First-principles data

SrBi₂S₄ in Cmcm, As dopant on a S site (next to 4 Bi), 1 in 16 / DD-RSH-CAM (remark: doubtful: differences from other cells or methods may come from unequal k-meshes, smearings or other settings) / largest spin moment on one atom 0.577 μB
CoOsF₆ in R3̄, Zn dopant on a Co site, 1 in 4 / r2SCAN meta-GGA / largest spin moment on one atom 2.705 μB
(100)-oriented VRu₄Ge₃ surface in I4/mmm, 10.6 Å film / r2SCAN+D3(BJ)-ATM / largest spin moment on one atom 0.000 μB
(010)-oriented PbCuF₄ surface in C2/m, 11.5 Å film / r2SCAN meta-GGA / largest spin moment on one atom 0.756 μB
InSnCrF₆ in P3, 2D sheet, 2 layers / r2SCAN+rVV10 (remark: doubtful) / largest spin moment on one atom 2.864 μB
α-Si₃N₄, Nb dopant on a Si site (site 2 of 2), 1 in 24 / optB86b-vdW (remark: doubtful: differences from other cells or methods may come from unequal k-meshes, smearings or other settings) / largest spin moment on one atom 0.725 μB
normal spinel MnGa₂O₄ / BLYP (remark: not the ground state) / largest spin moment on one atom 4.490 μB; vs experimental value: ordered moment = 3.6 μB (spinel, for Mn, Mn2+ on tetrahedral A sites, neutron diffraction)
Ni2SiO4 in Fd-3m / vdW-DF / largest spin moment on one atom 1.570 μB; vs experimental value: Ni2SiO4 (Pnma): ordered moment = 2.03 μB (for Ni, 2 K, neutron powder diffraction)
(010)-oriented SrAgCrTe₃ surface in P2₁/m, 8.4 Å film / TASK / largest spin moment on one atom 3.772 μB
kieserite-type H₂NiSeO₅ / LDA+U / largest spin moment on one atom 1.709 μB
USiS in P4/nmm / HISS / largest spin moment on one atom 1.832 μB
Cs₂NaTiBr₆, (110)-oriented film, about 8 Å thick, with I for the outermost Br / r2SCAN meta-GGA / largest spin moment on one atom 0.949 μB